Formula  Symmetry  System  Theory  Atomic volume [Å3/atom]  measured
Ca2Bi2(PO4)3Cl  P1  -  r2SCAN+rVV10  14.2  -
AuCuGe  #62  -  DFT-r2SCAN  15.9  -
Ni4O8Zn  #166  -  r2SCAN+U  10.5  -
N4Sc2Zn3  #123  -  DFT-r2SCAN  13.7  -
BaBi2OSe4Sr  #11  -  DFT-r2SCAN  30.3  -
molybdenum trioxide (MoO3)  #204  no spin  r2SCAN+U  12.6  MoO3 (Pnma): volume 12.68 Å³/atom (293 K, diffraction)
CoF2  Pbca  -  r2SCAN+U  12.2  CoF2 (P42/mnm): volume 11.68 Å³/atom (diffraction)
SrGaO  C2/m  -  DFT-r2SCAN  18.9  -
Nb8Si  #12  -  DFT-r2SCAN  17.7  -
Cu5O10V2  #164  -  r2SCAN+U  17.5  Cu5O10V2 (P21/c): volume 11.50 Å³/atom (diffraction)
Ir2Ni2S5  #13  -  r2SCAN+rVV10  14.8  -
NNb4P3  #44  -  r2SCAN+rVV10  14.6  -
Cr6Ru  #65  -  DFT-r2SCAN  13.1  -
La4NiSb5  #115  -  r2SCAN+rVV10  30.4  -
AlNbZr  #183  no spin  DFT-r2SCAN  18.8  -
In2SrTe6W  #1  -  DFT-r2SCAN  34.7  -
BaO16V6  #2  -  r2SCAN+U  14.7  -
PtSn4  #68  -  DFT-r2SCAN  23.9  volume 23.39 Å³/atom (diffraction)
MnP-type palladium monosilicide  #62  no spin  DFT-r2SCAN  14.8  PdSi (Pnma): volume 14.65 Å³/atom (diffraction)
FeO2Tl  #190  -  DFT-r2SCAN  20.2  -
Al4GeHfSb  #25  -  DFT-r2SCAN  21.4  -
CrHf3N5  #8  -  DFT-r2SCAN  12.1  -
BiGaO2  #33  -  r2SCAN+rVV10  16.0  -
Ca3N6Ti2V  #11  -  DFT-r2SCAN  13.1  -
Nb2OTe2  P21/m  -  r2SCAN+rVV10  21.7  -
3R-gallium selenide  -  -  vdW-DF-cx  24.5  GaSe (P63/mmc): volume 24.13 Å³/atom (diffraction)
Cu2ZnAs2  P42/nmc  -  r2SCAN+rVV10  17.6  -
chalcopyrite zinc germanium phosphide  #122  -  DFT-r2SCAN  19.9  volume 20.05 Å³/atom (diffraction)
F2O4Ru2V  #58  -  r2SCAN+U  11.0  -
Mn2MoF7  C2221  -  DFT-HSE06  13.6  -
FePtSi2  Pmn21  -  DFT-r2SCAN  13.6  -
MnNiCu2Al2  P4/mmm  -  DFT-r2SCAN  12.6  -